* FePd6Sb in P4/mmm: LDA (VWN) D(E) averaged from about 0.2 eV below to about 0.2 eV above E_F 0.728 states/eV per atom, spin polarization near the Fermi level -45.45 %, max. atomic spin moment m_s 3.272 Bohr magnetons
* SrAs in C2/m: DFT-LDA (remark: doubtful: the average over energy may be far from the value at the Fermi level itself, and can even change the other way) D(E) averaged from about 0.2 eV below to about 0.2 eV above E_F 0.530 states/eV per atom
* Pb2SeTe in Pmn21: r²SCAN+rVV10 calculated smallest valence-to-conduction band gap at the same k-point 0.735 eV [measured: PbSe0.5Te0.5 (alloy, Fm-3m): band gap 0.3 eV (300 K, optical gap)]
* La2Co3RuGe4 in P-4m2: PET-OMat-S (machine-learned potential) lowest zone-center optical phonon frequency (negative if imaginary) 84.08 cm-1
* Rh6Cu3AlIn2 in C2/m: DFT (PBEsol) crystallographic density D_x 10.59 g cm⁻³, avg. NN distance r_NN 2.568 Å, cell length a 8.657 Å, b-axis length 5.977 Å, c 6.735 Å, angle β between the conventional lattice vectors a and c 106.7 degrees
* Lu3PdNi2 in P4/mmm, (100) biaxial strain, ε = -2%: r²SCAN+rVV10 D(E) averaged from about 0.2 eV below to about 0.2 eV above E_F 0.556 states/eV per atom, strain energy per atom 8.142 meV/atom, mean in-plane stress (negative in compression) -3.694 GPa
* SrSbAsO6 in P-31m: DFT-LDA average volume per atom 13 Å3/atom
* HgIn4Sb4S in R3m: DFT-LDA (remark: doubtful: it includes the strain energy of another functional's geometry) ΔE_f -0.1 eV per atom